Calculated properties

Compound & Space group & System & Theory & Remark & Electron affinity χ [eV] & experimental value \\
\hline
(010)-oriented ordered GaP$_{0.25}$As$_{0.25}$Sb$_{0.5}$ surface & Cm, no. 8 & 6.2 Å film & PBEsol & - & 4.84 & - \\
(11$\bar{2}$0)-oriented ordered AlAs$_{0.5}$Sb$_{0.5}$ surface & P3m1, no. 156 & 6.3 Å film & PBEsol & - & 4.59 & - \\
In2GaSe2S & - & sheet & PBEsol & - & 4.28 & - \\
(11$\bar{2}$0)-oriented ordered Hg$_{0.5}$Mg$_{0.5}$Te surface & R3m, no. 160 & 4.6 Å film & PBEsol & - & 3.50 & - \\
(11$\bar{2}$0)-oriented ordered In$_{0.75}$Al$_{0.25}$N surface & P3m1, no. 156 & 3.4 Å film & PBE & - & 4.22 & - \\
(010)-oriented Hf$_{3}$SiO$_{8}$ surface & Cmmm, no. 65 & 9.9 Å film & r2SCAN & - & 4.75 & - \\
LiO$_{4}$Br & - & Se$_\text{Br}$ defect in a sheet, 1 in 4 & PBE & - & 8.15 & - \\
quartz (silica) & P3$_{2}$21, no. 154 & (0001) surface, 9.1 Å film & PBEsol+D3 & - & 4.67 & SiO2 (amorphous): electron affinity = 0.9 eV (298 K) \\
Na2CdCl4 & Pbam & (010) surface, 11.8 Å film & BLYP & - & 3.58 & - \\
Bi3SbS6 & - & sheet & PBEsol & doubtful & 5.34 & - \\
(11$\bar{2}$0)-oriented ordered GaAs$_{0.5}$Sb$_{0.5}$ surface & P3m1, no. 156 & 4.2 Å film & PBE+D3(BJ) & - & 3.74 & - \\
r-boron nitride & - & two-dimensional crystal, 1 layer & LDA & - & 1.45 & BN (cubic, F-43m): electron affinity = -0.3 eV \\
BiSbSe$_{2}$Te & R3m, no. 160 & two-dimensional crystal, 2 layers & r2SCAN+rVV10 & - & 4.70 & - \\
MgO & Fm-3m & (110) surface, 7.5 Å film & HSE06@PBE & - & 2.51 & MgO (Fm-3m): electron affinity = 0.85 eV \\
6R-lead iodide & - & two-dimensional crystal, 1 layer & HSE06@PBE & - & 3.53 & - \\
(110)-oriented cubic aluminum arsenide surface & - & 18.1 Å film & HSE06@PBE & - & 4.18 & AlAs (zincblende, F-43m): electron affinity = 3.5 eV (298 K) \\
ZnWO$_{4}$ (zinc tungstate) & C2/c, no. 15 & two-dimensional crystal, 3 layers & rVV10 & - & 4.55 & - \\
(001)-oriented ordered Zr$_{0.5}$Ti$_{0.5}$O$_{2}$ surface & P2$_{1}$, no. 4 & 10.3 Å film & PBE & - & 1.65 & - \\
(110)-oriented fluorite cadmium fluoride surface & Fm$\bar{3}$m, no. 225 & 7.5 Å film & optB86b-vdW & - & 4.43 & CdF2 (fluorite, Fm-3m): electron affinity = 4 eV (single crystal, photoemission yield) \\
InS (indium monosulfide) & - & two-dimensional crystal & RPBE & - & 4.06 & - \\
(11$\bar{2}$0)-oriented Al$_{2}$NP surface & P3m1, no. 156 & 5.2 Å film & PBE+D3(BJ) & - & 3.93 & - \\
LiGaS$_{2}$ (lithium thiogallate) & R3m, no. 160 & (11$\bar{2}$0) surface, 3.6 Å film & HSE06@PBE & - & 2.97 & - \\
(001)-oriented rock-salt tin selenide surface & Fm$\bar{3}$m, no. 225 & 11.9 Å film & HSE06 & - & 3.50 & SnSe (orthorhombic (GeS-type, Pnma)): electron affinity = 4.03 eV ((100) face, photoemission plus optical absorption) \\
Hf2Zr2Se4Te3S & - & sheet & PBE & doubtful & 5.05 & - \\
ordered W$_{0.5}$Mo$_{0.5}$O$_{3}$ & Pm, no. 6 & two-dimensional crystal, 2 layers & HSE06@PBE & doubtful & 7.55 & - \\
rutile HfO2 & P42/mnm & (001) surface, 6.4 Å film & HSE06@PBE & - & 1.87 & HfO2 (phase not stated): electron affinity = 2.5 eV \\
(11$\bar{2}$0)-oriented ordered MgS$_{0.25}$Se$_{0.75}$ surface & P$\bar{6}$m2, no. 187 & 11.1 Å film & HSE06@PBE & - & 2.85 & - \\
BiSbSTe$_{2}$ & R3m, no. 160 & two-dimensional crystal, 2 layers & PBE+D3(BJ) & doubtful & 4.31 & - \\
(110)-oriented 3C-silicon carbide surface & - & 9.3 Å film, hydrogen-capped & PBEsol+D3 & - & 3.19 & - \\
(11$\bar{2}$0)-oriented K$_{2}$HCl surface & R$\bar{3}$m, no. 166 & 4.3 Å film & r2SCAN & - & 0.48 & - \\
(001)-oriented B1 magnesium telluride surface & - & 11.9 Å film & LDA & - & 4.55 & - \\
PbSe & Cmcm & sheet, 1 layer & PBEsol & - & 3.24 & PbSe (Fm-3m): electron affinity = 4.2 eV \\